Simulation summary

[DFT-r2SCAN] rhombohedral Al3B2As4Sb [R3m, No. 160]: computed band gap = 0.00 eV
[DFT (LDA)] trigonal Ga3NAs2 [P3m1, No. 156]: computed band gap = 0.00 eV
[DFT-r2SCAN] monoclinic LuIn4GaN6 [C2/m, No. 12]: computed band gap = 0.52 eV
[rMS-RPBEl] trigonal Sc3GeTe2 [P-3m1, No. 164], at the lattice parameters of Y3GeTe2: computed band gap = 0.00 eV
[DFT-PBEsol] tetragonal NbPt [P4/mmm, No. 123], at the lattice parameters of NbRh: computed band gap = 0.00 eV [lab value: unstrained NbPt (phase not stated): band gap = 0 eV (a metal, no gap)]
[DFT-PBEsol] orthorhombic ordered Cd0.5Hg0.5Se [Pmn2_1, No. 31]: computed band gap = 0.00 eV
[DFT (LDA)] tetragonal Ti3Ir2Pt [P4/mmm, No. 123], +2.4% biaxial (001) strain at constant perpendicular cell length: computed band gap = 0.00 eV
[DD-RSH-CAM] tetragonal NaLiGa2Se4 [I-4, No. 82]: computed band gap = 3.67 eV
[PBEsol+D3(BJ)] orthorhombic Tl3In2P3S3 [Pmm2, No. 25] (remark: doubtful: the gap is so narrow that the bands may be crossed or inverted): computed band gap = 0.05 eV
[DFT-PBEsol] SiC [Pnnm], at 9 GPa (remark: doubtful: the gap is so narrow that the bands may be crossed or inverted): computed band gap = 0.07 eV [lab value: SiC (α (mainly 6H), P63mc) at ambient pressure: band gap = 2.86 eV (298 K)]
[DFT-HSE06] rhombohedral Zn3MoO6 [R3, No. 146], under biaxial strain of +2% in the (0001) plane: computed band gap = 3.42 eV
[HISS] monoclinic KMgCuS2 [P2/c, No. 13], P = 3 GPa: computed band gap = 3.79 eV
[HISS] cubic Ag2C [Fm-3m, No. 225]: computed band gap = 0.00 eV
[vdW-DF-cx] cubic NaPN2 [Fd-3m, No. 227]: computed band gap = 0.34 eV
[DFT-HSE06] rhombohedral Ti2Cu2C [R-3m, No. 166], at the lattice parameters of Ti2Au2C: computed band gap = 0.00 eV
[rSCAN] rhombohedral SrNiF6 [R-3m, No. 166]: computed band gap = 1.86 eV
[HISS] monoclinic Nb5Co [P2/m, No. 10]: computed band gap = 0.00 eV
[DFT-PBEsol] trigonal Ba3HfZrTiO9 [P3m1, No. 156]: computed band gap = 2.63 eV
[DFT-r2SCAN] cubic VCr [Pm-3m, No. 221], at the lattice parameters of VMo: computed band gap = 0.00 eV
[evGW0@r2SCAN] InAlP2 [R3m], +3% biaxial strain in the (11-20) plane: computed band gap = 1.81 eV [lab value: In0.5Al0.5P (zincblende random alloy, F-43m): smallest direct gap = 2.6 eV (film, low-temperature optical absorption)]
[optB88-vdW] rhombohedral LaPdCuZn [R3m, No. 160], under biaxial strain of -3.6% in the (11-20) plane: computed band gap = 0.00 eV
[DFT (LDA)] beta-SrBr2 [Fm-3m, No. 225]: computed band gap = 4.03 eV
[DFT-PBEsol] rhombohedral CsCu2BiCl6 [R-3, No. 148], P = 0.5 GPa: computed band gap = 2.11 eV
[AM05] rhombohedral GaAl2B2Sb5 [R3m, No. 160], uniaxially strained by -1% along [0001]: computed band gap = 0.00 eV
[HSE03] In2Ga3P3As2 [R3m]: computed band gap = 0.77 eV
[HISS] cubic LiCo2Si [Fm-3m, No. 225]: computed band gap = 0.00 eV
[HSE06+D3] rhombohedral MgSiS3 [R-3, No. 148]: computed band gap = 2.58 eV
[DFT-r2SCAN] LaCo2Sn2B [P4/mmm], on the lattice of LaCo2Ga2B: computed band gap = 0.00 eV
[DD-PBE0] monoclinic Ag2ZnGeS4 [Pc, No. 7]: computed band gap = 2.29 eV [lab value: Ag2ZnGeS4 (phase not stated): band gap = 2.5 eV (powder)]
[DFT-HSE06] trigonal BaLaNi2As2 [P-3m1, No. 164]: computed band gap = 0.00 eV
[HSEsol] cubic TiRh7 [Fm-3m, No. 225], under biaxial strain of +3% in the (001) plane: computed band gap = 0.00 eV
[DFT-HSE06] Au2S [Pn-3m]: computed band gap = 3.01 eV